Calculated properties

Li2VNbO6 (#83) | SevenNet-l3i5 (machine-learned potential) | second-order elastic constant C44 63.11 GPa | polycrystalline Poisson's ratio ν (Hill average) 0.248 | polycrystalline longitudinal sound velocity 8.139 km s⁻¹ | transverse acoustic velocity vT in polycrystalline form 4.712 km s⁻¹ | elastic-constant Debye temperature TD 702.4 K
indium(III) nitride (InN), (0001) in-plane biaxial strain of +1.5% | MACE-MPA-0 (machine-learned potential) | volume 16.5 Å³ per atom [measured: unstrained InN (P63mc): volume = 15.39 Å³/atom (diffraction)]
HfTa2Nb2C5 (Cm), -0.8% biaxial strain in the (001) plane | DFT (PBEsol) | volume 11.1 Å³ per atom
In2Ga3AlSb6 (P3m1) | DFT (r2SCAN) (remark: without LO-TO splitting) | maximum zone-center phonon frequency (no LO-TO splitting) 316 cm⁻¹
WC-type molybdenum phosphide, +2.4% biaxial strain in (0001), no Poisson relaxation | SevenNet-l3i5 (machine-learned potential) | E_strain 21.34 meV atom⁻¹ | average in-plane normal stress (+ tensile, − compressive) 9.237 GPa
KNbWO6 (Imma) | DFT (r2SCAN) (remark: doubtful) | hole effective mass mh* harmonically averaged over directions 1.556 m₀
Cu3Au-type MnPt3, 1.5 GPa | SevenNet-l3i5 (machine-learned potential) | volume 15.1 Å³ per atom [measured: MnPt3 (Pm-3m) at ambient pressure: volume = 14.83 Å³/atom (diffraction)]
MgCdHF3 (#63), +1.5% biaxial strain in (001), no Poisson relaxation | GLLB-SC | effective mass of electrons 1.24 m₀
CuAu-ordered Ga0.5Al0.5N, -1% [001] uniaxial strain | DFT (r2SCAN) | E_strain 0.585 meV atom⁻¹ | σ (uniaxial, tension positive) -1.718 GPa
Al2AsBi (P3m1) | DFT (PBE) (remark: doubtful) | second-order elastic constant C44 21.91 GPa | polycrystalline Poisson's ratio ν (Hill average) 0.292 | polycrystalline longitudinal sound velocity 4.028 km s⁻¹ | transverse acoustic velocity vT in polycrystalline form 2.185 km s⁻¹ | elastic-constant Debye temperature TD 238.4 K
ordered Mg0.5Zn0.5S0.5Se0.5 (#156) | rSCAN | hole effective mass mh* harmonically averaged over directions 0.454 m₀
In3P2As (#44) | DFT (PBEsol) | min. optical phonon freq. at Γ (imag. as negative) 55.06 cm⁻¹
Y2InBN4 (#8) | MACE-MPA-0 (machine-learned potential) | ΔEf -0.79 eV atom⁻¹
Sr2NiWS6 (#225) | DFT (PBE) | calculated VBM–CBM gap 0.00 eV
L12 Pd3Sn (#221), at the lattice parameters of Pd3Ga | DFT (PBE) | mean carrier speed at the Fermi energy 2.705 10⁵ m/s
ordered MnSe0.5Te0.5 (#8), (010) in-plane biaxial strain of +2% | AM05 | calculated VBM–CBM gap 0.85 eV [measured: MnSe0.5Te0.5 (alloy, P63mc): band gap = 2.7 eV (film, UV-visible optical transmission)]
AlB2P2Sb (#156) | DFT (PBE) | effective mass of electrons 0.35 m₀
PtPdSi2 (#31), -4.5% [100] uniaxial strain | DFT (PBE) | volume 15.1 Å³ per atom
Nb3MoS8 (#8), (100) in-plane biaxial strain of -1.2% | PBE+D3(BJ) | volume 17.7 Å³ per atom
zincochromite (zinc chromite), (001) in-plane biaxial strain of +2.4% | DFT (PBE) (remark: not the ground state) | total magnetic moment per atom 0.86 μB/atom
Ga2SiO5 (#58), +1% biaxial strain in (010), no Poisson relaxation | DFT (PBE) | effective mass of electrons 0.34 m₀
In5Ga2Sb7 (R3m) | MACE-MPA-0 (machine-learned potential) | second-order elastic constant C44 16.28 GPa
titanium diselenide (TiSe2) (#137), 4 GPa | DFT (PBEsol) | cell length a 4.351 angstrom | c 6.267 angstrom | crystal density 5.762 g/cc | average distance from each atom to its closest neighbor 2.524 angstrom | mean bond length between the Se site and its 2 nearest neighbours 2.524 angstrom [measured: TiSe2 (hexagonal, P-3m1) at ambient pressure: density = 5.26 g/cm³]
GaVS4 (#65), 3 GPa | DFT (PBE) (remark: doubtful) | DOS near EF (about ±0.2 eV) 0.376 states/eV per atom
BaPt5 (#191), (0001) in-plane biaxial strain of -1.5% | DFT (r2SCAN) | (0001) out-of-plane strain 1.239 %
ordered SrPd2AsSb0.5P0.5 (#99), +2.4% biaxial strain in (100), no Poisson relaxation | DFT (r2SCAN) | average distance from each atom to its closest neighbor 2.715 angstrom | distance from antimony to the closest atom in its first coordination shell 2.682 angstrom | maximum first-shell bond length around antimony 2.850 angstrom
SnZnPF (#123) | DFT (PBE) | min. optical phonon freq. at Γ (imag. as negative) -55.88 cm⁻¹
ordered Hf0.5Zr0.25Ti0.25O2 (#111) | DFT (r2SCAN) | calculated VBM–CBM gap 3.87 eV
calcium cyanamide (CaCN2) (#166), +4.5% shear deformation between [0001] and [1-100] | GW (G₀W₀@PBE) | calculated lowest direct band-gap energy E_dir 6.123 eV
corundum-type In2O3 (R-3c) | DFT (PBE) | ΔE relative to Pbcn -19.69 meV atom⁻¹
cubic germanium monoselenide, 0.5 GPa | DFT-LDA | volume 20.8 Å³ per atom [measured: GeSe (Pnma) at ambient pressure: volume = 22.57 Å³/atom (diffraction)]
IrCo2Ni (P3m1) | PET-OMat-S (machine-learned potential) | G_VRH 104.0 GPa | aggregate Young's modulus Y (VRH) 269.0 GPa | second-order elastic constant C11 386.9 GPa | second-order elastic constant C12 153.8 GPa | second-order elastic constant C13 127.7 GPa | second-order elastic constant C33 368.4 GPa